Computed values

Crystal & Symmetry & System & Theory & Calculated band gap [eV] & observed \\
\hline
cubic strontium chloride & - & -0.5% biaxial strain parallel to (110) & GW (G0W0@PBE) & 7.73 & unstrained SrCl2 (Fm-3m): band gap = 7.5 eV (Cl K and L2) \\
Y2InN3 & P-3m1 & - & GW (G0W0@PBE) & 1.92 & - \\
delafossite YCuO2 & R-3m & - & HSEsol & 3.94 & YCuO2 (phase not stated): optical gap = 3.5 eV \\
aluminum arsenide & - & ε_[111] = +1%, uniaxial & GW (G0W0@PBE) & 1.98 & unstrained AlAs (zincblende, F-43m): band gap = 2.13 eV (300 K) \\
zinc blende ZnS & F-43m & - & MS2 & 2.49 & band gap = 3.8 eV (cubic, single crystal) \\
marcasite-type RuAs2 & Pnnm & - & PBEsol & 0.44 & optical gap = 0.8 eV (powder, 295 K, approximate, diffuse reflectance) \\
purple plague (AuAl2) & - & - & r2SCAN+D3(BJ) & 0.00 & band gap = 0 eV (a metal, no gap) \\
rock salt barium telluride & Fm-3m & ε_[001] = +0.75%, uniaxial & PBEsol & 1.46 & - \\
alpha-germanium telluride & R3m & +2% biaxial strain parallel to (0001) & GLLB-SC & 1.06 & unstrained GeTe (R3m): optical gap = 0.5 eV \\
tetragonal BaO2 & I4/mmm & - & PBE+D3 & 2.28 & - \\
antifluorite lithium sulfide & - & uniaxial [111] strain of -3%, laterally clamped & GW (G0W0@PBE) & 4.98 & - \\
rock salt barium selenide & Fm-3m & - & PBE & 2.02 & band gap = 3.6 eV \\